[PBEsol] silicon dioxide(1 1 0) (I4̄, tetragonal), 6.3 Å thick layer: calculated Eg^dir = 3.361 eV [experimental value: bulk SiO2 (P42/mnm): optical gap 8.75 eV (single crystal, 290 K, optical absorption threshold)]
[PET-MAD-S 1.6 (machine-learned potential)] rock-salt lead sulphide(0 0 1) (Fm3̄m, cubic), 14.6 Å thick layer: γ_surf = 0.26 J m-2
[HSE06@PBE] 4H-tin(IV) sulfide, sheet, 5-layer (remark: doubtful): electron affinity χ = 5.13 eV [experimental value: SnS2 (P-3m1): electron affinity 4.24 eV]
[PBEsol] rhombohedral germanium monotelluride, Au-for-Ge substitution, 1-in-16 doping, with -1.5% equibiaxial strain parallel to (0001): calculated gap between the highest occupied and lowest unoccupied levels = 0.000 eV
[r2SCAN] BaAl4 (I4/mmm), (100) surface, 13.6 Å film (remark: doubtful): density of states within about 0.2 eV of the Fermi energy = 0.345 states/eV per atom
[HSE06] Al₂PN, sheet: ionisation energy = 5.10 eV
[PBE+D3(BJ)] HfTiS₂Se₂ (P3̄m1, trigonal), neutral H interstitial, supercell of 24 atoms (remark: doubtful: the average over energy may be far from the value at the Fermi level itself, and can even change the other way): density of states within about 0.4 eV of the Fermi energy = 0.299 states/eV per atom
[PBEsol] SnGeS₂ (Pmc2₁, orthorhombic), sheet, 2-layer: calculated VBM–CBM gap = 0.98 eV
[PET-OMat-S (machine-learned potential)] Fe (I4/mmm), Al substituting for Fe, 1 in 32 (remark: doubtful: it relaxed to a cell whose proportions differ from the given one's by over 8%): substitution energy E_sub = -0.67 eV
[PBEsol] In₂AlPAs₂(0 1 0) (Imm2, orthorhombic), 6.2 Å thick layer: electron affinity χ = 4.61 eV
[PBEsol] titanium monoaluminide(101̄0) (P3̄m1, trigonal), 7.7 Å thick layer: work function Φ = 4.02 eV
[r2SCAN] Ru₅Ir (R32, rhombohedral), Pt-for-Ir substitution, substitution level 1/4: density of states within about 0.4 eV of the Fermi energy = 0.822 states/eV per atom